r²SCAN+rVV10 run on Bi3O3SF (No. 107) finished: volume per atom = 17.0 Å^3/atom
PBE run on KIrO3 (potassium iridium oxide) (No. 227) finished: volume per atom = 14.1 Å^3/atom
PBE run on KAgO (I4/mmm) finished: volume per atom = 23.1 Å^3/atom; vs expt.: volume 22.40 Å³/atom (diffraction)
PBE run on Na2CdH4 (sodium cadmium hydride) (No. 70) finished: volume per atom = 14.8 Å^3/atom
rev-vdW-DF2 run on Hg3TeI (No. 12) finished: volume per atom = 34.0 Å^3/atom
r2SCAN run on Hf2In5 (P4/mbm) finished: volume per atom = 23.2 Å^3/atom
r2SCAN run on TiVSn intermetallic (No. 164), ISPIN = 1 finished: volume per atom = 16.9 Å^3/atom
PBE run on MgPd intermetallic (No. 123) finished: volume per atom = 16.2 Å^3/atom; vs expt.: MgPd (Pm-3m): volume 15.19 Å³/atom (diffraction)
r²SCAN+rVV10 run on AgPbAsSe3 (No. 8) finished: volume per atom = 24.2 Å^3/atom
r2SCAN run on Mg5Ag intermetallic (No. 187) finished: volume per atom = 21.1 Å^3/atom
PBE run on Ti2MoIr3Ga3 intermetallic (No. 193) finished: volume per atom = 14.9 Å^3/atom
r²SCAN+U run on CuNiF5 (copper nickel fluoride) (No. 2) finished: volume per atom = 10.9 Å^3/atom
r2SCAN run on Ti3NiSi8 (titanium nickel silicide) (No. 123) finished: volume per atom = 15.4 Å^3/atom
r²SCAN+U run on AgMnBr4 (silver manganese bromide) (No. 43) finished: volume per atom = 28.0 Å^3/atom
r²SCAN+U run on Mn2UO6 (manganese uranium oxide) (No. 149) finished: volume per atom = 12.0 Å^3/atom
r²SCAN+U run on NiF3 (I41/a) finished: volume per atom = 15.0 Å^3/atom
r2SCAN run on zinc-blende boron phosphide finished: volume per atom = 11.7 Å^3/atom; vs expt.: volume 11.77 Å³/atom (diffraction)
r²SCAN+rVV10 run on KCuF4 (P4/mbm) finished: volume per atom = 13.5 Å^3/atom
PBE run on ReNi2Ir intermetallic (No. 119) finished: volume per atom = 12.7 Å^3/atom
r2SCAN run on Mg3Ag8In5 intermetallic (No. 221), ISPIN = 1 finished: volume per atom = 19.1 Å^3/atom
r2SCAN run on CeFeB4 (cerium iron boride) (No. 65) finished: volume per atom = 10.1 Å^3/atom
r²SCAN+rVV10 run on Ba3SnN (P63/mmc) finished: volume per atom = 33.7 Å^3/atom
r2SCAN run on Mn3Ir intermetallic (No. 194) finished: volume per atom = 14.1 Å^3/atom
r2SCAN run on CsMnSb2 (I4/mmm) finished: volume per atom = 35.2 Å^3/atom
r2SCAN run on potassium cyanate (KOCN) (No. 46) finished: volume per atom = 15.9 Å^3/atom
r²SCAN+U run on CrVMoO6 (chromium vanadium molybdenum oxide) (No. 65) finished: volume per atom = 10.3 Å^3/atom
PBE run on copper monosulfide (CuS) (No. 15) finished: volume per atom = 18.0 Å^3/atom; vs expt.: CuS (P63/mmc): volume 17.04 Å³/atom (diffraction)
r2SCAN run on MnFeO(AsO4) (No. 15) finished: volume per atom = 12.2 Å^3/atom
r2SCAN run on ScAg2Si2 (scandium silver silicide) (No. 139), ISPIN = 1 finished: volume per atom = 17.4 Å^3/atom
r2SCAN run on Th2Rh9B6 (thorium rhodium boride) (No. 191) finished: volume per atom = 13.8 Å^3/atom
r2SCAN run on manganese(II) phosphide (Mn3P2) (No. 137) finished: volume per atom = 18.3 Å^3/atom
r²SCANh run on Ca2RuH4 (calcium ruthenium hydride) (No. 63) finished: volume per atom = 13.1 Å^3/atom